Q: What does PBEsol give for Sc3C2Cl (P-3m1, no. 164)?
A: The calculated electronic band gap is 0.4 eV.

Q: What does HSE06 give for YScAuGa (P-43m) (at 6 GPa)?
A: The calculated electronic band gap is 0.0 eV.

Task: estimate the PBE result for Sr2TiMoO6 (I4/m, no. 87) (uniaxial strain ε = -3% along [100]) (remark: doubtful).
Answer: highest spin magnetic moment among all atomic sites 0.151 μB

Q: What does LDA give for ordered CuCl0.5Br0.5 (P3m1, no. 156)?
A: The hole effective mass (harmonic mean over directions) is 0.495 mₑ.

Task: estimate the PBE result for MnZnP4 (P21/c).
Answer: magnetization M 0.0 μB/atom

Task: estimate the PBEsol result for MoFeSn (P63/mmc) (-3% biaxial strain in the (0001) plane, other dimensions held).
Answer: mean nearest-neighbour distance 2.553 Å, minimum first-shell coordination distance d_min of Mo 2.659 Å and longest Mo bond length in the first coordination shell 2.831 Å

Q: What does r²SCAN+rVV10 give for Ga2AlAs3 (P3m1)?
A: The calculated electronic band gap is 1.3 eV.

Task: estimate the SevenNet-l3i5 (machine-learned potential) result for Ba2RuTaO6 (P4/mmm).
Answer: modulus of rigidity (Hill average) 75.40 GPa, aggregate Young's modulus Y (VRH) 195.7 GPa, elastic constant C11 292.0 GPa, elastic constant C12 114.7 GPa, elastic constant C13 107.0 GPa and elastic constant C33 222.8 GPa

Q: What does PET-OMat-S (machine-learned potential) give for ordered Mg0.5Zn0.5S0.5Se0.5 (P3m1, no. 156) (ε_biax = +2% in the (0001) plane)?
A: The atomic volume is 24 Å³ per atom.

Task: estimate the PBEsol result for Cd2BiCl (P-6m2, no. 187).
Answer: atomic volume 32 Å³ per atom

Task: estimate the revPBE+D3(BJ) result for B1 gallium arsenide.
Answer: atomic volume 18 Å³ per atom
Measurements on GaAs (F-43m) find a volume of 22.59 Å³/atom (diffraction).

Q: What does PBE+D3(BJ) give for BiSb3SeTe5 (Cm, no. 8) (ε_biax = +0.8% in the (010) plane)?
A: The strain energy E_s is 0.925 meV per atom and the mean in-plane stress σ_∥ (positive = tensile) is 0.587 GPa.

Q: What does PET-OMat-S+D3(BJ) (machine-learned potential) give for 1T-HfSe2 (P-3m1) (-1.5% biaxial strain in the (0001) plane)?
A: The lowest optical phonon frequency at Γ (imaginary shown as negative) is 88.55 cm-1.

Q: What does SevenNet-0 (machine-learned potential) give for wurtzite indium arsenide (P63mc, no. 186) (ε_biax = -1% in the (0001) plane)?
A: The strain energy E_s is 1.358 meV per atom and the mean in-plane stress σ_∥ (positive = tensile) is -0.754 GPa.

Q: What does HSE06 give for K2Te3 (Pnma) (+2.25% biaxial strain in the (001) plane, other dimensions held) (remark: doubtful: the k-points may have missed a band edge, or a crossing of bands)?
A: The calculated electronic band gap is 1.4 eV.

Task: estimate the PET-OMAD-S (machine-learned potential) result for ZrWPBr (Pmm2, no. 25).
Answer: lowest optical phonon frequency at Γ (imaginary shown as negative) -36.85 cm-1

Q: What does MACE-MPA-0 (machine-learned potential) give for CuZn3O4 (P3m1, no. 156) (remark: without LO-TO splitting)?
A: The highest-frequency Γ mode without LO–TO splitting is 491 cm-1.

Q: What does PBEsol give for CoPtSi2 (P21, no. 4) (ε_biax = +0.75% in the (010) plane)?
A: The longest Si bond length in the first coordination shell is 3.103 Å and the strain perpendicular to the (010) plane is -0.966 %.

Task: estimate the SevenNet-0+D3(BJ) (machine-learned potential) result for vacancy-ordered double perovskite cesium tellurium iodide.
Answer: atomic volume 44 Å³ per atom

Q: What does SevenNet-l3i5 (machine-learned potential) give for PdPtGeSi (P4mm, no. 99) (remark: doubtful: it relaxed to a cell whose proportions differ from the given one's by over 8%)?
A: The atomic volume is 16 Å³ per atom.

Task: estimate the RPBE result for CdMnTe2 (Cm, no. 8).
Answer: calculated electronic band gap 1.1 eV
Measurements on CdMnTe2 (alloy, F-43m) find a band gap of 2.1 eV (293 K, optical absorption edge).

Q: What does PET-OMat-S (machine-learned potential) give for TiTaSi4 (F222, no. 22) (ε_biax = +2% in the (010) plane)?
A: The strain energy E_s is 14.55 meV per atom and the mean in-plane stress σ_∥ (positive = tensile) is 7.732 GPa.

Q: What does r²SCAN+D3(BJ) give for Cd4ZnHgTe6 (Pm) (+1.5% uniaxial strain along [010])?
A: The hole effective mass (harmonic mean over directions) is 0.188 mₑ.

Q: What does PBE give for BaMg2 (P63/mmc, no. 194)?
A: The atomic volume is 34 Å³ per atom.
When it is measured, the volume is 34.16 Å³/atom (diffraction).